Simulation summary

HSE predicts that MgAu2SnSSe3 [Cm, #8] has a cell volume per atom of 26.1 Å^3/atom.

r²SCAN predicts that PbTiO3 (lead(II) titanate) [P21/m, #11] has a cell volume per atom of 15.3 Å^3/atom. As measured, PbTiO3 (P4mm) has a volume of 12.66 Å³/atom (90 K, diffraction).

DFT-LDA gives ZrV2S4Se2 [P-3m1] (remark: doubtful) a cell volume per atom of 18.0 Å^3/atom.

r²SCAN predicts that Ti3InN [Cmmm, #65] has a cell volume per atom of 15.3 Å^3/atom.